Computed values

DFT (PBE) gives Nb₂CN (Pmm2, No. 25) (under biaxial strain of -2% in the (100) plane) (remark: without LO-TO splitting) a highest zone-center phonon of 632 cm-1.
DFT-LDA gives a sheet of InScSTe₂ (biaxial strain ε∥ = +2%) (remark: without LO-TO splitting) a highest zone-center phonon of 264 cm-1.
GFN1-xTB (tight binding) predicts that Co3PtSi8 (Cmmm) (remark: without LO-TO splitting) has a highest zone-center phonon of 416 cm-1.
DFT (PBE) gives B1 zinc telluride (remark: doubtful; without LO-TO splitting) a highest zone-center phonon of 67 cm-1. In experiments on ZnTe (zinc blende, F-43m), the highest zone-centre phonon is 177 cm⁻¹ (single crystal, 300 K, off-resonance Raman).
DFT (PBE) gives ordered Ge₀.₅Si₀.₅O₂ (Cmmm, No. 65) (-2% axial strain in the [100] direction) (remark: without LO-TO splitting) a highest zone-center phonon of 868 cm-1.
GFN1-xTB (tight binding) gives Ti₂V₃MoN₆ (titanium vanadium molybdenum nitride) (P3m1, No. 156) (remark: doubtful: it relaxed to a cell whose proportions differ from the given one's by over 8%; without LO-TO splitting) a highest zone-center phonon of 517 cm-1.
DFT (PBEsol) predicts that cubic SnHfO₃ (under 3 GPa) (remark: without LO-TO splitting) has a highest zone-center phonon of 618 cm-1.
GFN1-xTB (tight binding) gives ordered Ge₀.₇₅Si₀.₂₅ (P4̄m2, No. 115) (-3% biaxial strain in (100), no Poisson relaxation) (remark: without LO-TO splitting) a highest zone-center phonon of 367 cm-1.
PET-OMat-S (machine-learned potential) gives zircon-type lutetium vanadate (I4₁/amd, No. 141) (+3% axial strain in the [001] direction) (remark: without LO-TO splitting) a highest zone-center phonon of 871 cm-1. In experiments on unstrained LuVO4 (I41/amd), the highest zone-centre phonon is 899 cm⁻¹ (Raman).
DFT (PBE) gives RbHgCl₃ (rubidium mercury chloride) (Pm3̄m, No. 221) (remark: without LO-TO splitting) a highest zone-center phonon of 206 cm-1.
DFT (PBEsol) predicts that W₂MoSi₆ (tungsten molybdenum silicide) (C222, No. 21) (under biaxial strain of -2.4% in the (100) plane) (remark: without LO-TO splitting) has a highest zone-center phonon of 455 cm-1.
r2SCAN meta-GGA gives CdHgS2 (P3m1) (+2.4% biaxial strain in the (10-10) plane) (remark: without LO-TO splitting) a highest zone-center phonon of 281 cm-1.
SevenNet-0 (machine-learned potential) predicts that Ga₂AlNP₂ (Imm2, No. 44) (under 5 GPa) (remark: without LO-TO splitting) has a highest zone-center phonon of 489 cm-1.
r2SCAN meta-GGA gives L12 Pt₃Ag (under biaxial strain of +1.5% in the (110) plane) (remark: without LO-TO splitting) a highest zone-center phonon of 199 cm-1.
SevenNet-0+D3(BJ) (machine-learned potential) predicts that ordered Cd₀.₅Hg₀.₅Te (P4̄m2, No. 115) (under biaxial strain of -1% in the (100) plane) (remark: without LO-TO splitting) has a highest zone-center phonon of 150 cm-1.
GFN1-xTB (tight binding) predicts that Bi5SbTe6 (P3m1) (remark: without LO-TO splitting) has a highest zone-center phonon of 195 cm-1.
DFT (PBEsol) gives intermetallic CoAl₃ (Pm3̄m, No. 221) (+1.5% axial strain in the [111] direction) (remark: without LO-TO splitting) a highest zone-center phonon of 417 cm-1.
MACE-MPA-0 (machine-learned potential) gives intermetallic ScHfCu₂ (P4/mmm, No. 123) (ε = +1% along [100], all other strain components zero) (remark: without LO-TO splitting) a highest zone-center phonon of 161 cm-1.
rigid-ion Morse (force field) gives ZrGeO₄ (zirconium orthogermanate) (Pmmn, No. 59) (remark: without LO-TO splitting) a highest zone-center phonon of 1031 cm-1. In experiments on ZrGeO4 (I41/a), the highest zone-centre phonon is 802 cm⁻¹ (powder, Raman spectroscopy).
PET-OMat-S (machine-learned potential) predicts that CdCo3O4 (P3m1) (remark: without LO-TO splitting) has a highest zone-center phonon of 535 cm-1.
DFT (PBEsol) predicts that KLiNb₂O₆ (potassium lithium niobium oxide) (R32, No. 155) (remark: without LO-TO splitting) has a highest zone-center phonon of 892 cm-1.
GFN1-xTB (tight binding) predicts that rutile titanium(IV) oxide (under biaxial strain of -1.5% in the (001) plane) (remark: without LO-TO splitting) has a highest zone-center phonon of 700 cm-1. As measured, unstrained TiO2 (rutile, P42/mnm) has a highest zone-centre phonon of 826 cm⁻¹ (single crystal, B2g mode).
PET-MAD-S 1.6+D3(BJ) (machine-learned potential) gives ordered W₀.₅Mo₀.₅Se₂ (P6̄m2, No. 187) (under biaxial strain of +3% in the (0001) plane) (remark: without LO-TO splitting) a highest zone-center phonon of 342 cm-1.
Tersoff (force field) predicts that wurtzite SiGe (P63mc) (+3.6% biaxial strain in the (0001) plane) (remark: without LO-TO splitting) has a highest zone-center phonon of 429 cm-1. In experiments on Si0.5Ge0.5 (diamond-type random alloy, Fd-3m), the highest zone-centre phonon is 490 cm⁻¹ (film, 300 K, Raman scattering).
PET-OMAD-S (machine-learned potential) predicts that SbGaS₂Te (Imm2, No. 44) (remark: without LO-TO splitting) has a highest zone-center phonon of 326 cm-1.
PET-OMat-S (machine-learned potential) predicts that Ta₃Ge₂Si₄ (C2, No. 5) (remark: without LO-TO splitting) has a highest zone-center phonon of 381 cm-1.
DFT-LDA gives InAlNSb (P3m1, No. 156) (-2% axial strain in the [0001] direction) (remark: without LO-TO splitting) a highest zone-center phonon of 679 cm-1.
r2SCAN meta-GGA gives ScCuOSe (Pmm2) (on the lattice of ScCuOTe) (remark: without LO-TO splitting) a highest zone-center phonon of 334 cm-1.
GFN1-xTB (tight binding) gives LiAg₃Cl₄ (lithium silver chloride) (C2/m, No. 12) (remark: doubtful: it relaxed to a cell whose proportions differ from the given one's by over 8%; without LO-TO splitting) a highest zone-center phonon of 286 cm-1.
r2SCAN meta-GGA predicts that NbFeSb (niobium iron antimonide) (F4̄3m, No. 216) (applied [001]–[110] shear of +2.25%) (remark: without LO-TO splitting) has a highest zone-center phonon of 271 cm-1.
PET-OMAD-S (machine-learned potential) predicts that ordered W₀.₅Mo₀.₅Si₂ (Cmmm, No. 65) (under biaxial strain of -1.5% in the (100) plane) (remark: without LO-TO splitting) has a highest zone-center phonon of 445 cm-1.
r2SCAN meta-GGA gives ThSi (thorium monosilicide) (P6₃/mmc, No. 194) (ε = +3% along [0001], all other strain components zero) (remark: without LO-TO splitting) a highest zone-center phonon of 256 cm-1.